First-principles data

Task: estimate the PET-OMat-S (machine-learned potential) result for Ti5Al (#65).
Answer: volume 17 Å³/atom

Q: What does DFT (PBEsol) give for BaCdF4 (#36)?
A: The volume is 17 Å³/atom.

Task: estimate the DFT (PBEsol) result for Pt2B (#194).
Answer: volume 13 Å³/atom

Task: estimate the DFT (PBEsol) result for SrNiSi (#129).
Answer: volume 22 Å³/atom

Q: What does revTPSS give for MgAuCuGa (#216)?
A: The volume is 15 Å³/atom.

Task: estimate the DFT (PBEsol) result for BaZnBO3F (#174).
Answer: volume 13 Å³/atom
In experiments on it, the volume is 13.59 Å³/atom (diffraction).

Q: What does PET-OMAD-S (machine-learned potential) give for CsHF (#12)?
A: The volume is 23 Å³/atom.

Q: What does r2SCAN+SOC give for Cu2HgSnSe2STe (#8)?
A: The volume is 25 Å³/atom.